Calculated properties

Q: What does r²SCAN give for MgBe2N2 (P-3m1)?
A: The mode-averaged longitudinal polar-optical phonon energy is 104 meV, the ε∞ (polaron model input) is 4.37 and the static dielectric constant used in the polaron calculation is 11.6.

Q: What does r2SCAN+rVV10 give for SrZnH (Pnma)?
A: The theoretical bandgap is 0.00 eV.

Task: estimate the r2SCAN, of the electrons alone result for TlLaSe2 (R-3m).
Answer: refractive index 2.627 and birefringence magnitude 0.022

Q: What does r2SCAN, from the Fermi surface give for SrRh2P2 (I4/mmm)?
A: The average plasma frequency ωp is 4.31 eV.

Q: What does r²SCAN give for K3PdF5 (Pnma)?
A: The high-frequency dielectric constant ε∞ (r2SCAN) is 2.20.

Task: estimate the r2SCAN+rVV10 result for Ti2CCl2 (R-3m).
Answer: net magnetization 0.00 μ_B/atom

Task: estimate the r2SCAN+rVV10 result for Sr2OI2 (Ibam).
Answer: volumetric mass density 4.73 g/cm^3, energy above the convex hull of competing phases -9 meV atom⁻¹ and cohesive energy per atom 4.35 eV per atom

Q: What does HSE06 give for MgAl2Te4 (R-3m)?
A: The theoretical Eg^dir is 1.36 eV.

Q: What does r²SCAN give for Na2BaPt (Cmcm)?
A: The volumetric mass density is 4.56 g/cm^3, the energy above the convex hull of competing phases is 54 meV atom⁻¹, the cohesive energy per atom is 2.86 eV per atom and the total density of states (TDOS) at EF is 0.28 per eV per atom.

When Ti2Cu (I4/mmm) is measured, the formation enthalpy is -24.6 kJ/mol (calorimetry).
Task: estimate the r²SCAN result for Ti2Cu (I4/mmm).
Answer: ΔEf -0.12 eV per atom

Q: What does r²SCAN give for Sc3CS2 (P-3m1)?
A: The V/N is 16.1 Å3/atom.

Task: estimate the r²SCAN result for NaInS2 (R-3m).
Answer: volumetric mass density 3.99 g/cm^3, energy above the convex hull of competing phases -72 meV atom⁻¹ and cohesive energy per atom 3.45 eV per atom

Task: estimate the r2SCAN+rVV10 result for BaCrO3 (P4/mmm).
Answer: V/N 11.9 Å3/atom

Q: What does HSE06 give for La2ZnO4 (I4/mmm)?
A: The theoretical Eg^dir is 4.33 eV, the volumetric mass density is 7.02 g/cm^3 and the energy above the convex hull of competing phases is 115 meV atom⁻¹.

Q: What does r2SCAN+rVV10 give for Cs3Nb2Br9 (P63/mmc)?
A: The net magnetization is 0.00 μ_B/atom.

Q: What does HSE06 give for Li2CdF4 (C2/m)?
A: The theoretical Eg^dir is 6.61 eV.